Q: What does r2SCAN meta-GGA give for ScNi12Sn3 (112) (space group P4/mmm)?
A: The surface energy γ is 1.78 J/m2.

Q: What does r2SCAN meta-GGA give for cadmium diarsenide (space group P43212) (remark: no self-trapped carrier was found)?
A: The self-trapping energy for holes is 0.00 eV.

Q: What does HSE06 hybrid DFT give for Cu3AsSe2S2 (space group C2)?
A: The calculated E_gap is 0.77 eV.

Q: What does r2SCAN meta-GGA give for ordered Zr0.75Ti0.25Fe2 (space group R3m)?
A: The K0 is 138 GPa.

Task: estimate the r2SCAN meta-GGA result for the (111) surface of Cr3Ir (space group Pm-3n).
Answer: electron work function 4.09 eV

Q: What does r2SCAN+rVV10 give for Co2SbO6 (10-11) (space group P-31m)?
A: The surface energy γ is 1.54 J/m2.

Task: estimate the r2SCAN+rVV10 result for beta-zirconium nitride iodide.
Answer: volume 21.1 Å³/atom

Q: What does r2SCAN meta-GGA give for ScIr2O6 (space group P21/m)?
A: The equilibrium crystal shape (ECS) elongation is 1.1, the equilibrium morphology flatness is 1.34, the largest {hkl} Wulff area fraction is 26 %, the average surface energy γ_avg of the Wulff particle is 1.38 J/m2, the formation energy of a 5 nm nanoparticle is -1.497 eV/atom and the Wadell sphericity of the Wulff polyhedron is 0.92.

Task: estimate the r2SCAN, harmonic result for SrMg2(PO4)2 (space group P-3).
Answer: lowest Γ-point optical phonon frequency (r2SCAN, negative if imaginary) 80 1/cm, maximum Γ-point phonon frequency ω_max (r²SCAN, no non-analytic term correction) 1192 1/cm, r2SCAN frequency of the softest cell-doubling mode (imaginary shown as negative) 30 1/cm, frequency of the most unstable phonon mode from r2SCAN (negative, or 0 if all modes are stable) 0 1/cm, maximum phonon frequency (r2SCAN) 1262 1/cm and phonon DOS centroid (r2SCAN) 473 1/cm

Task: estimate the r2SCAN meta-GGA result for MoSi2-type FeAl2 (space group I4/mmm) (spin-unpolarized).
Answer: K0 164 GPa

Q: What does r2SCAN meta-GGA give for VCoP (210) (space group Pnma) (remark: on (210), N next to V, H to Co and V)?
A: The dissociation barrier of adsorbed NH3 (r2SCAN) is 1.11 eV, the DFT-r2SCAN energy of side-by-side NH3 dissociation products is -1.36 eV and the r2SCAN transition-state energy for NH3 dissociation is -0.051 eV.

Task: estimate the r2SCAN meta-GGA result for Zr9S2 (space group I41/amd).
Answer: K0 112 GPa

Q: What does band alignment in G0W0 (on r2SCAN's bands) give for tetragonal yttrium oxyfluoride (101)?
A: The E_vac − E_VBM (G0W0, lowest-energy surface) is 7.82 eV and the E_vac − E_CBM (G0W0, most stable face) is 0.45 eV.

Task: estimate the r2SCAN+rVV10 result for the (112) surface of CdSnSb2 (space group I-42d).
Answer: surface energy γ 0.61 J/m2

Task: estimate the r2SCAN+U result for LaBi3Fe4O12 (space group Pm).
Answer: volume 12.1 Å³/atom

Task: estimate the r2SCAN meta-GGA result for Mo2RuB2 (space group Pnnm).
Answer: G 166 GPa and modulus of elasticity in tension 424 GPa

Task: estimate the r2SCAN meta-GGA result for ScCu2Si2 (space group I4/mmm).
Answer: G 74 GPa and modulus of elasticity in tension 188 GPa

Q: What does r2SCAN+rVV10 give for NbW (101) (space group Cmmm)?
A: The surface energy γ is 3.53 J/m2.

Q: What does r2SCAN meta-GGA give for the (20-21) surface of WIrB4 (space group P-6m2)?
A: The surface energy γ is 2.50 J/m2.

Q: What does r2SCANh give for RbAuTe (space group Pmma)?
A: The E_form is -0.82 eV/atom.

Task: estimate the r2SCAN meta-GGA result for Ta2MoRe (space group Fm-3m).
Answer: net magnetic moment μ 0.00 μB per atom

Q: What does HSE06 hybrid DFT give for BaSm2W4O16 (space group C2/c) (remark: 4f levels left out)?
A: The calculated E_gap is 5.50 eV.

Task: estimate the DFT (PBEsol) result for SrLaNi8B2 (space group P6/mmm).
Answer: volume 12.6 Å³/atom

Q: What does r2SCAN+rVV10 give for LiNbO2 (space group P63/mmc)?
A: The K0 is 171 GPa.

Q: What does r2SCAN meta-GGA give for inverse perovskite Sr3PbO (211)?
A: The surface energy γ is 0.76 J/m2.

Task: estimate the an estimate of Ce³⁺'s light (PBEsol ΔSCF and a learned potential's force constants, scaled to measurement) result for La2SiO5 (space group P21/c).
Answer: predicted energy of the 5d–4f luminescence of Ce³⁺ 3.42 eV

Task: estimate the r2SCAN meta-GGA result for ordered ScTe0.8Se0.2 (101) (space group C2/m).
Answer: surface energy γ 0.47 J/m2

Q: What does r2SCAN meta-GGA give for Mn3Co4Si (100) (space group I4/mmm)?
A: The r2SCAN-calculated fluorine adsorption energy ΔE_F is -1.441 eV.

Task: estimate the r2SCAN+rVV10 result for tetraarsenic trisulfide (11-23) (space group R-3m) (remark: perhaps lowered by a distortion).
Answer: surface energy γ 0.47 J/m2

Q: What does r2SCAN+rVV10 give for a neutral Ge vacancy in ScGeTe3 (space group R-3) (Ge-rich)?
A: The energy of formation is 1.95 eV.

Q: What does HSE06 hybrid DFT give for CaCuSi2 (space group P21/m)?
A: The calculated E_gap is 0.00 eV.

Q: What does r2SCAN+rVV10 give for SnTe5 (10-10) (space group P-3m1) (remark: perhaps lowered by a distortion)?
A: The surface energy γ is 0.38 J/m2.